{"formula": "mercurous iodide", "sg": "Cmme", "measured": "HgI (I4/mmm): volume 35.39 Å³/atom (diffraction)", "xc": "HSE06+D3(BJ)", "volume per atom [A^3/atom]": 36.1}
{"formula": "RhNb", "sg": "P4/mmm", "case": "(100) plane strained biaxially by +1.6%", "measured": "unstrained RhNb (P4/mmm): volume 15.38 Å³/atom (diffraction)", "xc": "SevenNet-l3i5 (machine-learned potential)", "volume per atom [A^3/atom]": 16.3}
{"formula": "PbSnCu4Te6", "sg": "Cm", "xc": "PET-OMat-S (machine-learned potential)", "volume per atom [A^3/atom]": 29.9}
{"formula": "fluorite-type cobalt disilicide", "sg": "Fm-3m", "measured": "volume 12.87 Å³/atom (diffraction)", "xc": "PBEsol", "volume per atom [A^3/atom]": 12.5}
{"formula": "bcc tantalum", "measured": "volume 18.01 Å³/atom (diffraction)", "xc": "spline MEAM (force field)", "volume per atom [A^3/atom]": 18.4}
{"formula": "PbZr2AsTe2", "sg": "P-4m2", "xc": "HSE06+D3(BJ)", "volume per atom [A^3/atom]": 22.4}
{"formula": "AgCNS", "sg": "Pnnm", "measured": "volume 20.16 Å³/atom (diffraction)", "xc": "LDA", "volume per atom [A^3/atom]": 18.3}
{"formula": "AlBiSe", "sg": "P21/m", "case": "+1.2% uniaxial strain along [010]", "xc": "r2SCAN+D3(BJ)", "volume per atom [A^3/atom]": 30.0}
{"formula": "Al4W2Nb5Ti", "sg": "I4mm", "xc": "MACE-MPA-0 (machine-learned potential)", "volume per atom [A^3/atom]": 16.7}
{"formula": "GaAl3PAs3", "sg": "Amm2", "case": "-1.5% biaxial strain in the (001) plane", "xc": "PET-OMat-S (machine-learned potential)", "volume per atom [A^3/atom]": 22.5}
{"formula": "K2BaCd2O4", "sg": "C2/m", "xc": "HSE06", "volume per atom [A^3/atom]": 20.1}
{"formula": "zirconium disulfide", "sg": "P2_1/c", "xc": "SCAN+rVV10", "volume per atom [A^3/atom]": 20.4}
{"formula": "NdNaSe2", "sg": "R-3m", "xc": "PBEsol", "volume per atom [A^3/atom]": 26.3}
{"formula": "SnAlSc", "sg": "I4/mmm", "xc": "SG4", "volume per atom [A^3/atom]": 20.5}
{"formula": "Sr8BaLaZn2", "sg": "I4/mmm", "xc": "MACE-MPA-0 (machine-learned potential)", "volume per atom [A^3/atom]": 44.3}
{"formula": "wurtzite cadmium sulfide", "sg": "P6_3mc", "case": "(0001) plane strained biaxially by +3%", "measured": "unstrained CdS (P63mc): volume 25.12 Å³/atom (diffraction)", "xc": "PBEsol", "volume per atom [A^3/atom]": 25.4}